Computed values

PBE run on Hf2SSeSi2 (P4mm, #99), S-site Te (Te_S), 1 in 4 finished: substitution energy E_sub = 1.5 eV
r²SCAN run on AlNbO4 (I-4m2, #119), neutral Al on the Nb site (Al_Nb), 30-atom cell finished: average outward displacement of the defect's nearest neighbors = -0.020 angstrom, largest atomic shift in the host crystal = 0.098 angstrom
PBEsol run on AgCuSn(001) surface (I4/mmm, #139), 19.9 Å film finished: mean nearest-neighbor separation = 2.667 angstrom, film thickness measured between the outermost atomic centers = 17.92 angstrom, shortest interatomic distance = 2.585 angstrom
PBE run on rocksalt PSc(001) surface (Fm-3m, #225), 15.9 Å film finished: surface energy σ = 0.7 J/m2
PBEsol run on Cr3Si-type Mo3Si, Mo-site W (W_Mo), 16.7% W finished: cell length a = 4.865 angstrom, average nearest-neighbor distance at the 14-coordinate dopant site = 2.826 angstrom, ΔV_atom/V_atom = 0.416 %
PBE run on MnP-type PW finished: volume = 15 A^3/atom [lab value: volume 14.39 Å³/atom (diffraction)]
PBEsol run on Cl6CsKSn (F-43m, #216) finished: mass density = 3.188 g/cm³, mean nearest-neighbor separation = 2.702 angstrom, cell length a = 10.16 angstrom, mean interatomic distance between cesium and its 12 nearest neighbouring atoms = 3.593 angstrom, mean interatomic distance between potassium and its 12 nearest neighbouring atoms = 3.593 angstrom
PBE+D3(BJ) run on Ti2ZrSe4Te2 (C2/m) finished: formation energy from the elements = -1.0 eV per atom
LDA run on GeN4Si2 (I-42d, #122) finished: calculated widest gap in the density of states around E_F = 3.127 eV, calculated E_LUMO − E_HOMO = 3.127 eV
PET-MAD-S 1.6 (machine-learned potential) run on O4TiW (P2_1/c, #14) finished: volume = 11 A^3/atom
PBE run on CrMoN4W2 (P-3m1, #164), N-site O (O_N) (next to 3 Cr and 3 W), 25% O (remark: doubtful) finished: mean density of states in a window of roughly ±0.4 eV centred on E_F = 0.573 states/eV per atom
PBE run on LiNiO2 (I4_1/amd, #141), Li-site Zn (Zn_Li), 1 in 8 finished: mean density of states in a window of roughly ±0.4 eV centred on E_F = 0.377 states/eV per atom